Computed values

Y<sub>2</sub>Ag<sub>3</sub> (space group No. 139) by r2SCAN+D3(BJ)-ATM+SOC -> average volume per atom 22.0 Å³/atom
Y<sub>3</sub>N<sub>2</sub> (space group No. 164) by PET-OMAD-S (machine-learned potential) -> average volume per atom 17.7 Å³/atom
beta-HgS (space group F-43m) by DFT-PBEsol (remark: without LO-TO splitting) -> top zone-centre optical mode 170 cm-1 [expt.: HgS (F-43m): highest zone-centre phonon 177 cm⁻¹ (film, optical spectra)]
MnNi<sub>5</sub> (space group No. 65) by DFT-r2SCAN -> lowest Γ-point phonon frequency excluding acoustic modes (imaginary reported as negative) 188.9 cm-1
ordered HgS<sub>0.4</sub>Te<sub>0.6</sub> (space group No. 44) by DFT-r2SCAN (remark: doubtful: two programs disagree under PBEsol) -> average nearest-neighbour interatomic distance 2.679 Å, lattice parameter b 22.34 Å
CrFeB<sub>2</sub> (space group No. 38) by DFT-PBEsol -> bulk modulus B 295 GPa
Cd3Mg2SeTe4 (space group I-4m2), at 4 GPa by DFT-PBEsol -> lowest Γ-point phonon frequency excluding acoustic modes (imaginary reported as negative) 19.57 cm-1
TiRhPtAl (space group No. 119) by DFT-HSE06 -> calculated VBM–CBM gap 0.00 eV
Ba2ZrPtO6 (space group Fm-3m) by DFT-r2SCAN -> bulk modulus B 175 GPa
Ga<sub>4</sub>B<sub>2</sub>As<sub>3</sub>Sb<sub>3</sub> (space group No. 156), +0.5% (0001) biaxial strain by rSCAN -> E<sub>strain</sub> 0.523 meV atom⁻¹, average of the two in-plane principal stresses (tension taken as positive) 0.746 GPa
CrCo<sub>2</sub> (space group No. 194) by DFT (LDA) -> bulk modulus B 303 GPa
LiHg<sub>2</sub>AlSe<sub>4</sub> (space group No. 82), +3% (110) biaxial strain by DFT-PBEsol (remark: doubtful) -> orientationally averaged electronic relative permittivity ε<sub>r</sub>,∞ 8.148, directionally averaged long-wavelength refractive index 2.854